{"formula": "rhombohedral In5NP3As(11-20)", "sg": "R3m, #160", "case": "4.1 Å slab", "xc": "DFT-PBEsol", "E_vac − E_CBM [eV]": 3.78}
{"formula": "hexagonal Ru4Rh3(0001)", "sg": "P63/m, #176", "case": "6.4 Å slab", "xc": "HSE12", "DOS within ~0.2 eV of E_F [states/eV per atom]": 0.955}
{"formula": "rhombohedral Hf3Zr4TaN8", "sg": "R-3m, #166", "case": "bismuth on the zirconium site (site 1 of 2), 1/8 substitution", "xc": "SG4", "DOS within ~0.4 eV of E_F [states/eV per atom]": 0.353}
{"formula": "Ba8RhAu4", "sg": "R-3m", "case": "neutral Rh-on-Au antisite (site 1 of 2), 26-atom cell", "xc": "rev-vdW-DF2", "DOS within ~0.4 eV of E_F [states/eV per atom]": 0.716}
{"formula": "trigonal NbVInC", "sg": "P-3m1, #164", "case": "gallium on the indium site, with 12.5% gallium", "xc": "DFT-r2SCAN", "unit-cell edge length a [Å]": 3.107, "lattice constant c [Å]": 13.81, "average distance from the impurity site to the 12 nearest atoms [Å]": 3.010, "relative change in volume per atom [%]": -1.435}
{"formula": "monoclinic V3Rh7(100)", "sg": "C2/m, #12", "case": "13.3 Å slab", "xc": "DFT-HSE06", "DOS within ~0.2 eV of E_F [states/eV per atom]": 0.559}
{"formula": "MgPbSSe", "sg": "P-6m2", "case": "neutral Pb-on-Se antisite, 32-atom cell, from the pure elements", "xc": "r²SCAN+rVV10", "remark": "doubtful", "formation energy [eV]": 3.47}
{"formula": "rhombohedral Sc2Zr3Zn2(11-20)", "sg": "R3m, #160", "case": "11.9 Å slab", "xc": "DFT-PBEsol", "WF [eV]": 3.88}
{"formula": "Ga5Al3N7P", "sg": "P3m1", "case": "Fe substituting for Ga (site 2 of 5), 20% Fe", "xc": "DFT (LDA)", "remark": "doubtful", "net spin magnetic moment per cell [μ_B]": 0.001, "maximum site-projected spin moment [μ_B]": 0.001}
{"formula": "ZnMnAsO", "sg": "P4mm", "case": "neutral As interstitial, 32-atom cell", "xc": "DFT-PBEsol", "remark": "doubtful", "DOS within ~0.4 eV of E_F [states/eV per atom]": 0.341}
{"formula": "Au4SnSiSb2", "sg": "Imma", "xc": "PET-OMAD-S (machine-learned potential)", "atomic volume [Å³ per atom]": 21.2}
{"formula": "tetragonal CuHfP2", "sg": "P4/nmm, #129", "xc": "WC", "K_0 [GPa]": 153}
{"formula": "Mn3Al9Si", "sg": "P63/mmc", "case": "Cr substituting for Mn, 1 in 6", "xc": "PET-OMat-S (machine-learned potential)", "substitutional energy [eV]": 0.56}
{"formula": "cubic CaAu2In", "sg": "Fm-3m, #225", "case": "cadmium on the gold site, 1/16 substitution", "xc": "DFT (LDA)", "remark": "doubtful: it includes the strain energy of another functional's geometry", "substitutional energy [eV]": 0.60}
{"formula": "rhombohedral Rb2FeSe2O6", "sg": "R-3m, #166", "case": "neutral oxygen self-interstitial, 44-atom supercell", "xc": "r²SCAN+rVV10", "net spin magnetic moment per cell [μ_B]": 18, "maximum site-projected spin moment [μ_B]": 3.773}
{"formula": "β-Ti3Au", "case": "indium on the titanium site, 1/24 substitution", "xc": "DFT-PBEsol", "substitutional energy [eV]": 0.74}
{"formula": "TeO3", "case": "sheet", "xc": "DFT-PBEsol", "E_vac − E_CBM [eV]": 6.54}
{"formula": "tetragonal RuNi2Cu", "sg": "P4/mmm, #123", "xc": "MACE-MPA-0 (machine-learned potential)", "Voigt–Reuss–Hill shear modulus [GPa]": 88.10, "VRH Young's modulus [GPa]": 228.6, "single-crystal elastic constant C11 [GPa]": 310.5, "single-crystal elastic constant C12 [GPa]": 107.7, "single-crystal elastic constant C13 [GPa]": 154.3, "single-crystal elastic constant C33 [GPa]": 239.5}
{"formula": "Au6Ag5In", "case": "(001)-oriented slab, ~12 Å thick ({110} of the parent tetragonal lattice)", "xc": "HISS", "WF [eV]": 4.47}
{"formula": "monoclinic LaSbP2(010)", "sg": "Cm, #8", "case": "7.9 Å slab", "xc": "DFT-HSE06", "remark": "doubtful: the cells may differ in a second way, such as a distortion that only some of them made, so their differences needn't come from the stated change", "calculated smallest direct gap [eV]": 0.443}
{"formula": "rhombohedral ScAlCl6", "sg": "R3, #146", "case": "isolated sheet, 1-layer-thick film", "xc": "rev-vdW-DF2", "E_vac − E_CBM [eV]": 4.35}
{"formula": "MgLa2", "sg": "P4/mmm", "case": "(110) surface, 5.3 Å film", "xc": "DFT-HSE06", "calculated VBM–CBM gap [eV]": 0.00}
{"formula": "tetragonal Ba2SmCu3O6", "sg": "P4/mmm, #123", "xc": "mBEEF", "magnetic moment per atom [μ_B/atom]": 0.36}
{"formula": "PtPS", "sg": "P213", "xc": "PET-OMat-S (machine-learned potential)", "heat of formation [eV per atom]": -0.45}
{"formula": "orthorhombic BaAsF", "sg": "Cmcm, #63", "xc": "DFT-PBEsol", "heat of formation [eV per atom]": -2.37}
{"formula": "SrSiO3", "sg": "Pna21", "case": "(010) surface, 5.6 Å film", "xc": "r²SCAN+D3(BJ)-ATM", "surface energy [J/m^2]": 0.69}
{"formula": "WC-type NbN", "xc": "revTPSS", "DOS within ~0.4 eV of E_F [states/eV per atom]": 0.145}
{"formula": "cubic MgTe", "sg": "F-43m, #216", "xc": "BLYP", "calculated largest eigenvalue gap in the neighborhood of the Fermi level [eV]": 2.518, "calculated HOMO-LUMO energy gap ΔE_HL [eV]": 2.518, "experimental value": "band gap 3.6 eV"}
{"formula": "hexagonal Ru4Rh3Ni(11-20)", "sg": "P-6m2, #187", "case": "4.0 Å slab", "xc": "DFT-r2SCAN", "calculated VBM–CBM gap [eV]": 0.00}
{"formula": "monoclinic VSn2NbS8", "sg": "P2/m, #10", "case": "chlorine on the sulfur site (site 2 of 4), 1/16 substitution", "xc": "DFT-r2SCAN", "DOS within ~0.4 eV of E_F [states/eV per atom]": 0.121, "spin polarisation near the Fermi level [%]": 60.60, "net spin magnetic moment per cell [μ_B]": 4.998, "maximum site-projected spin moment [μ_B]": 1.721}
{"formula": "Cd5HgSe4Te2", "sg": "Cm", "case": "neutral Te interstitial, 36-atom cell", "xc": "DFT-HSE06", "maximum change in position of a host atom [Å]": 1.842}
{"formula": "tetragonal Cs2TeI4(101)", "sg": "I4/mmm, #139", "case": "19.3 Å slab", "xc": "TASK", "E_vac − E_CBM [eV]": 2.69}